Calculated properties

- (110)-oriented CoCuAl surface [F-43m], 9.8 Å thick layer: PBE (remark: doubtful: the cells may differ in a second way, such as a distortion that only some of them made, so their differences needn't come from the stated change) vacuum work function 4.22 eV
- ordered InAs0.8Sb0.2 [I-4m2]: MACE-MPA-0 (machine-learned potential) bulk modulus 49 GPa
- Tl2ZnGeSe4 [I-42m]: HSE06@PBE theoretical energy band gap 0.73 eV
- (010)-oriented ordered AlAs0.5Sb0.5 surface [Cm], 5.3 Å thick layer: PBEsol vacuum work function 4.16 eV
- LiAu2 [P-3m1], neutral lithium self-interstitial (Li_i), +1.2% biaxial strain in the (0001) plane (cubic {111}), 27-atom supercell: PBEsol largest displacement magnitude among host-lattice atoms 0.229 Å
- NiTe (nickel(II) telluride), (10-10) surface slab, ~14 Å thick: LDA vacuum work function 4.75 eV
- CuO [P42/mmc], (101) surface, 10.1 Å film: BLYP (remark: doubtful: it includes the strain energy of another functional's geometry) surface formation energy 0.34 J/m^2
- In3Ga2As5 [Cm], (11-20) surface, 8.4 Å film: MACE-MPA-0 (machine-learned potential) surface formation energy 0.45 J/m^2
- (010)-oriented 1T''-niobium ditelluride surface, 3.6 Å thick layer: PBEsol electronic DOS in a window of about ±0.4 eV centered on the Fermi energy 0.800 states/eV per atom
- (10-10)-oriented IrCo surface [P63/mmc], 4.6 Å thick layer: PBE (remark: not the ground state; doubtful) magnetic moment per atom 1.08 μB per atom
- Ru2GeSi [P21], neutral C interstitial, 32-atom cell, from the pure elements: PBE formation energy E_f 3.43 eV
- K2Ag2TiTe4 [P42/mcm]: r2SCAN heat of formation -0.83 eV/atom
- InGa3C6N12 [R3]: PBE+D4 harmonic mean of the directional hole effective masses 1.787 m_0
- PtMoSe3Te [P3m1], As substituting for Te, 1 in 4: LDA electronic DOS in a window of about ±0.4 eV centered on the Fermi energy 0.501 states/eV per atom
- (11-20)-oriented ordered HgS0.5Te0.5 surface [R3m], 8.8 Å thick layer: SevenNet-0 (machine-learned potential) surface formation energy 0.01 J/m^2
- CaGa2 [P63/mmc], neutral carbon interstitial (C_i), 24-atom host supercell, Ga-rich regime: PBE formation energy E_f 2.28 eV
- (11-20)-oriented ordered CdS0.5Se0.5 surface [P3m1], 6.3 Å thick layer: LDA theoretical direct gap E_g,dir 1.853 eV
- 4H hexagonal elemental silver: BLYP (remark: doubtful) electronic DOS in a window of about ±0.4 eV centered on the Fermi energy 0.281 states/eV per atom
- Mg3ZnCl8 [P1]: LAK (remark: doubtful) harmonic mean of the directional hole effective masses 2.181 m_0
- Ba2TiPbO6 [P4mm]: r2SCAN cell volume per atom 14.4 Å³/atom
- In2Ga3PAs4 [I-4m2]: PET-OMat-S (machine-learned potential) cell volume per atom 25.5 Å³/atom
- NaCdP [P63mc], Li substituting for Cd, 1 in 8: PW91 (remark: doubtful: it includes the strain energy of another functional's geometry) substitutional energy -0.04 eV
- (11-20)-oriented ordered Sn0.25Si0.25Ge0.5 surface [R3m], d_slab = 8.3 Å, hydrogen termination: rev-vdW-DF2 (remark: doubtful: it includes the strain energy of another functional's geometry) surface energy referenced to the bulk and molecular H2 0.399 J/m^2
- barium metal-I: PBEsol VRH Poisson's ratio 0.222, polycrystalline longitudinal elastic wave velocity v_l 2.122 km s⁻¹, transverse acoustic velocity v_T in polycrystalline form 1.269 km s⁻¹, elastic Debye temperature θ_D 107.9 K; vs measured: Poisson's ratio 0.276 (bcc (A2)), longitudinal speed of sound 2080 m/s (bcc, 293 K), transverse speed of sound 1160 m/s (W type (bcc)), Debye temperature 110 K (approximate value)
- Mg4HfTiO8 [C2/m], neutral antisite titanium on the magnesium sublattice (Ti_Mg) (4-fold site), 28-atom host supercell: HSE06 theoretical maximum gap around the Fermi energy 2.713 eV, theoretical gap between the highest occupied and lowest unoccupied levels 1.328 eV, net spin magnetisation per cell 0.001 μ_B, maximum spin magnetic moment on a single atom 0.858 μ_B
- willemite-II silicon nitride [I-43d], neutral vacancy on the silicon sublattice (V_Si), 28-atom host supercell, N-rich regime: PBE formation energy E_f 7.81 eV
- (111)-oriented cubic silver(I) oxide surface [Pn-3m], 10.9 Å thick layer: PBEsol E_vac − E_VBM 5.04 eV
- LaAu [Pm-3m]: PBEsol unit-cell edge length a 3.715 Å, mass density 10.88 g/cc, avg. NN distance r_NN 3.217 Å, shortest interatomic distance d_min 3.217 Å
- cubic BaTiO3 [Pm-3m]: PBE+U cell volume per atom 13.2 Å³/atom; vs measured: volume 12.86 Å³/atom (diffraction)
- CoAg [R-3m], (11-20) surface, 9.5 Å film: PBE vacuum work function 4.21 eV
- Ta2Mo2AsP3 [Cm], neutral vacancy on the tantalum sublattice (V_Ta) (site 1 of 2), 24-atom host supercell: r2SCAN average outward breathing displacement of the defect's nearest neighbours -0.093 Å, largest displacement magnitude among host-lattice atoms 0.131 Å
- TaSb2 (tantalum diantimonide) [C2/m]: PBEsol shortest interatomic distance d_min 2.785 Å